| crystal | space group | theory | remark | result | expt. |
|---|---|---|---|---|---|
| SrCa8Bi6 | R-3 | PET-OMAD-S (machine-learned potential) | - | isotropic shear modulus μ (Hill approximation) 13.41 GPa; isotropic Young's modulus in the Voigt–Reuss–Hill (VRH) scheme 34.71 GPa; elastic tensor component C11 59.08 GPa; elastic tensor component C12 21.71 GPa; elastic tensor component C13 26.31 GPa; elastic tensor component C33 24.29 GPa | - |
| Co12NiPd3 | P-6m2 | EAM (force field) | - | isotropic shear modulus μ (Hill approximation) 56.91 GPa; isotropic Young's modulus in the Voigt–Reuss–Hill (VRH) scheme 154.3 GPa; elastic tensor component C11 254.3 GPa; elastic tensor component C12 155.6 GPa; elastic tensor component C13 120.9 GPa; elastic tensor component C33 296.7 GPa | - |
| ZnAl2SeTe3 | P1 | PET-OMat-S (machine-learned potential) | - | isotropic shear modulus μ (Hill approximation) 20.20 GPa; isotropic Young's modulus in the Voigt–Reuss–Hill (VRH) scheme 49.89 GPa; Poisson's ratio (Voigt–Reuss–Hill average) 0.235; vL (polycrystal) 3.562 km/s; vt (polycrystal) 2.098 km/s; elastic-constant Debye temperature TD 222.7 K | - |
| L12 GeNi3 | - | MACE-MPA-0 (machine-learned potential) | - | isotropic shear modulus μ (Hill approximation) 83.99 GPa; isotropic Young's modulus in the Voigt–Reuss–Hill (VRH) scheme 219.4 GPa; elastic tensor component C11 267.7 GPa; elastic tensor component C12 149.2 GPa; elastic tensor component C44 106.1 GPa; Poisson's ratio (Voigt–Reuss–Hill average) 0.306 | C11 263 GPa (single crystal), C12 143 GPa (single crystal), C44 103 GPa (L12) |
| ordered LiIn2BiSe1.5S0.5 | #5 | DFT-PBEsol | - | isotropic shear modulus μ (Hill approximation) 13.27 GPa; isotropic Young's modulus in the Voigt–Reuss–Hill (VRH) scheme 35.09 GPa; frequency of the highest optical mode at Γ in the computed cell 366.1 cm⁻¹; enthalpy of mixing ΔH_mix from the I-4m2 end members LiIn2BiSe2 and LiIn2BiS2 -0.019 meV atom⁻¹; Poisson's ratio (Voigt–Reuss–Hill average) 0.323; vL (polycrystal) 3.009 km/s | - |
| Al2NbW12 | #87 | SevenNet-l3i5 (machine-learned potential) | - | isotropic shear modulus μ (Hill approximation) 77.65 GPa; isotropic Young's modulus in the Voigt–Reuss–Hill (VRH) scheme 212.8 GPa; elastic tensor component C11 378.4 GPa; elastic tensor component C12 204.4 GPa; elastic tensor component C13 234.1 GPa; elastic tensor component C33 365.1 GPa | - |
| Ca4Mg3 | R-3 | PET-MAD-S 1.6 (machine-learned potential) | - | isotropic shear modulus μ (Hill approximation) 11.07 GPa; isotropic Young's modulus in the Voigt–Reuss–Hill (VRH) scheme 28.60 GPa; elastic tensor component C11 45.49 GPa; elastic tensor component C12 13.82 GPa; elastic tensor component C13 8.91 GPa; elastic tensor component C33 51.21 GPa | - |
| FePdPt3 | Cm | MACE-MPA-0 (machine-learned potential) | - | isotropic shear modulus μ (Hill approximation) 78.62 GPa; isotropic Young's modulus in the Voigt–Reuss–Hill (VRH) scheme 210.9 GPa; frequency of the highest optical mode at Γ in the computed cell 185.1 cm⁻¹; enthalpy of mixing ΔH_mix from the I4/m end members FePt4 and FePd4 -6.789 meV atom⁻¹; Poisson's ratio (Voigt–Reuss–Hill average) 0.341; vL (polycrystal) 4.440 km/s | - |
| Ni2ZnAl2 | P-3m1 | PET-OMat-S (machine-learned potential) | - | isotropic shear modulus μ (Hill approximation) 59.16 GPa; isotropic Young's modulus in the Voigt–Reuss–Hill (VRH) scheme 153.4 GPa; elastic tensor component C11 193.7 GPa; elastic tensor component C12 99.46 GPa; elastic tensor component C13 72.25 GPa; elastic tensor component C33 257.6 GPa | - |
| CuGe2Mn5 | #38 | SevenNet-0 (machine-learned potential) | doubtful: it relaxed to a cell whose proportions differ from the given one's by over 8% | isotropic shear modulus μ (Hill approximation) 30.48 GPa; isotropic Young's modulus in the Voigt–Reuss–Hill (VRH) scheme 81.64 GPa; frequency of the highest optical mode at Γ in the computed cell 260.6 cm⁻¹; enthalpy of mixing ΔH_mix from the P63/mmc end members Mn3Ge and Cu3Ge 83.20 meV atom⁻¹; Poisson's ratio (Voigt–Reuss–Hill average) 0.339; vL (polycrystal) 3.935 km/s | - |
| Al6CuRh5 | #71 | SevenNet-l3i5 (machine-learned potential) | - | isotropic shear modulus μ (Hill approximation) 32.41 GPa; isotropic Young's modulus in the Voigt–Reuss–Hill (VRH) scheme 91.72 GPa; Poisson's ratio (Voigt–Reuss–Hill average) 0.415; vL (polycrystal) 5.433 km/s; vt (polycrystal) 2.070 km/s; elastic-constant Debye temperature TD 293.3 K | - |
| AgCu2Mg | #139 | PET-MAD-S 1.6 (machine-learned potential) | - | isotropic shear modulus μ (Hill approximation) 44.23 GPa; isotropic Young's modulus in the Voigt–Reuss–Hill (VRH) scheme 114.3 GPa; elastic tensor component C11 124.1 GPa; elastic tensor component C12 71.53 GPa; elastic tensor component C13 78.25 GPa; elastic tensor component C33 120.8 GPa | - |
| LiCuAg2Cl4 | I-42m | PET-OMAD-S (machine-learned potential) | - | isotropic shear modulus μ (Hill approximation) 2.90 GPa; isotropic Young's modulus in the Voigt–Reuss–Hill (VRH) scheme 8.45 GPa; elastic tensor component C11 35.77 GPa; elastic tensor component C12 31.68 GPa; elastic tensor component C13 36.29 GPa; elastic tensor component C33 47.37 GPa | - |
| Al3Fe2Ru | #123 | SevenNet-l3i5 (machine-learned potential) | - | isotropic shear modulus μ (Hill approximation) 92.67 GPa; isotropic Young's modulus in the Voigt–Reuss–Hill (VRH) scheme 238.4 GPa; elastic tensor component C11 273.8 GPa; elastic tensor component C12 134.4 GPa; elastic tensor component C13 134.9 GPa; elastic tensor component C33 321.4 GPa | - |
| AlFeNi4 | #12 | EAM (force field) | - | isotropic shear modulus μ (Hill approximation) 48.81 GPa; isotropic Young's modulus in the Voigt–Reuss–Hill (VRH) scheme 127.8 GPa; Poisson's ratio (Voigt–Reuss–Hill average) 0.309; vL (polycrystal) 4.848 km/s; vt (polycrystal) 2.550 km/s; elastic-constant Debye temperature TD 373.9 K | - |
| InPRh2 | #59 | PET-OMAD-S (machine-learned potential) | - | isotropic shear modulus μ (Hill approximation) 58.84 GPa; isotropic Young's modulus in the Voigt–Reuss–Hill (VRH) scheme 156.4 GPa; Poisson's ratio (Voigt–Reuss–Hill average) 0.329; vL (polycrystal) 5.040 km/s; vt (polycrystal) 2.542 km/s; elastic-constant Debye temperature TD 336.6 K | - |